DFT results

Within PBE+rVV10L, tin on the arsenic site (next to 4 Al) in ordered In0.2Ga0.4Al0.4As (R3m) (1/20 substitution) is found to have a theoretical energy gap between occupied and unoccupied states of 0.000 eV.
Experimentally, SnSe (orthorhombic (GeS-type, Pnma)) has an electron affinity of 4.03 eV ((100) face, photoemission plus optical absorption). A sheet of orthorhombic tin(II) selenide (Pnma) (layer number N = 1) was studied in rev-vdW-DF2, where its electron affinity χ equals 3.50 eV.